compound & space group & system & functional & result & experiment \\
\hline
VAuS$_2$ & P6$_3$/mmc, No. 194 & - & DFT-r2SCAN & density ρ 7.55 g/cm³; decomposition energy ΔE$_d$ (compound minus competing phases) -22 meV per atom; cohesive energy 4.34 eV atom⁻¹ & - \\
NiHfGe & Pnma, No. 62 & compare: structure & DFT (LDA) & calculated LDA band gap 0.00 eV & - \\
ScYO$_3$ & R3c, No. 161 & - & DFT-HSE06 & calculated min. direct gap 6.27 eV & - \\
HfMoSn4 & I4/mcm & - & DFT-r2SCAN & density ρ 9.15 g/cm³; decomposition energy ΔE$_d$ (compound minus competing phases) 27 meV per atom; cohesive energy 4.28 eV atom⁻¹; Fermi-level density of states 0.17 per eV per atom & - \\
LuCmO3 & R3c & - & DFT-HSE06 & calculated min. direct gap 4.83 eV & - \\
OsCeSi$_3$ & I4mm, No. 107 & - & DFT-PBE & bulk modulus B$_0$ 126 GPa & - \\
ZrH$_2$P$_2$O$_6$ & P-3, No. 147 & - & r2SCAN+rVV10 & formation enthalpy -2.3 eV atom⁻¹ & - \\
Cr$_2$CaO$_4$ & Pmmn, No. 59 & - & r2SCAN+U & cell volume per atom 12 Å3/atom & volume = 11.79 Å³/atom (diffraction) \\
MoU$_2$ & Fmmm, No. 69 & - & DFT-r2SCAN & density ρ 16.81 g/cm³; decomposition energy ΔE$_d$ (compound minus competing phases) 88 meV per atom; cohesive energy 5.43 eV atom⁻¹; Fermi-level density of states 1.53 per eV per atom & - \\
P$_2$H$_4$Cl$_2$ & Cm, No. 8 & - & r2SCAN+D4 & calculated bandgap 3.8 eV & - \\
Cs2SiS3 & C2/m & - & DFT-PBE & magnetic moment 0.0 μB/atom & - \\
LiNH$_2$ & Fddd, No. 70 & - & DFT-HSE06 & formation enthalpy -0.5 eV atom⁻¹ & LiNH2 (I-4): formation enthalpy = -43.5 kcal/mol, or -0.4716 eV/atom (298 K) \\
defect chalcopyrite Ga$_2$CdTe$_4$ & - & - & r2SCAN+rVV10 & density ρ 5.66 g/cm³; decomposition energy ΔE$_d$ (compound minus competing phases) -16 meV per atom; cohesive energy 2.93 eV atom⁻¹ & density = 5.77 g/cm³ (defect chalcopyrite) \\
RuBaH$_8$ & I-4m2, No. 119 & - & DFT-r2SCAN & formation enthalpy -0.3 eV atom⁻¹ & - \\
KIOF$_4$ & P4/n, No. 85 & - & DFT-r2SCAN & cell volume per atom 17 Å3/atom & - \\
AgK$_2$Sb & Cmcm, No. 63 & - & HSEsol & magnetic moment 0.0 μB/atom & - \\
SnMnO$_4$ & I4$_1$md, No. 109 & - & derived from a Pourbaix diagram (r2SCAN+U, with tabulated energies of ions and oxides) & highest energy above the Pourbaix hull per Mn atom at pH 0 for potentials from 1.23 to 1.8 V 1.04 eV & - \\
SnLuNa$_3$O$_5$ & C2/m, No. 12 & gap: HSE06, wavelength: 589, thickness: 500 & an independent-particle absorption spectrum (r2SCAN, shifted to HSE06's gap) & Abbe value 38.3 & - \\
MnTe & P4/nmm, No. 129 & - & DFT-HSE06 & max. atomic moment 4.45 Bohr magnetons; magnetisation μ$_{0M}$ 0.00 T; FM stabilisation energy against the most favourable competing order -216 meV per magnetic atom & MnTe (NiAs type, P63/mmc): ordered moment = 5 μB (for Mn) \\
VNa$_2$F$_4$ & Cmmm, No. 65 & - & r2SCAN+U & magnetic moment 0.0 μB/atom & - \\
TlNO$_2$ & Amm2, No. 38 & - & r2SCAN+rVV10 & density ρ 6.44 g/cm³; decomposition energy ΔE$_d$ (compound minus competing phases) 165 meV per atom; cohesive energy 3.67 eV atom⁻¹ & TlNO2 (CsCl type, Pm-3m): density = 5.7 g/cm³ (single crystal, displacement in xylene) \\
VCa$_4$O$_5$ & R-3m, No. 166 & - & DFT-r2SCAN & magnetic moment 0.0 μB/atom & - \\
BeNi2F9 & P1 & element: Ni & r2SCAN+U+V (U and V by linear response) & maximum local magnetic moment (r2SCAN+U+V) 2.28 Bohr magnetons & - \\
Sc$_2$BPS$_6$ & R3, No. 146 & - & DFT-HSE06 & calculated min. direct gap 2.55 eV & - \\
SrVF4 & Cmc21 & - & r2SCAN+U & max. atomic moment 2.24 Bohr magnetons; magnetisation μ$_{0M}$ 0.00 T; FM stabilisation energy against the most favourable competing order -9 meV per magnetic atom & - \\
Ba2CuTeO6 & I4/mmm & - & DFT-r2SCAN & max. atomic moment 0.66 Bohr magnetons; magnetisation μ$_{0M}$ 0.00 T; FM stabilisation energy against the most favourable competing order -26 meV per magnetic atom & - \\
SiC$_2$N$_4$ & P-4n2, No. 118 & - & DFT-r2SCAN & cell volume per atom 18 Å3/atom & - \\
CdK$_4$P$_2$ & R-3m, No. 166 & - & DFT-HSE06 & calculated bandgap 1.5 eV & - \\
MgCo2S4 & R-3m & - & DFT-r2SCAN & formation enthalpy -0.6 eV atom⁻¹ & - \\
Mo$_3$Mn$_2$O$_8$ & P3m1, No. 156 & - & DFT-r2SCAN & density ρ 5.84 g/cm³; decomposition energy ΔE$_d$ (compound minus competing phases) 58 meV per atom; cohesive energy 5.59 eV atom⁻¹ & Mo3Mn2O8 (P63mc): density = 5.75 g/cm³ (pycnometry) \\
ordered NbSe$_{1.5}$S$_{0.5}$ & R3m, No. 160 & - & optB86b-vdW & calculated bandgap 0.0 eV & - \\
TcP & Pnma & - & DFT-r2SCAN & modulus of rigidity (G) 117 GPa; Young's modulus E 301 GPa & - \\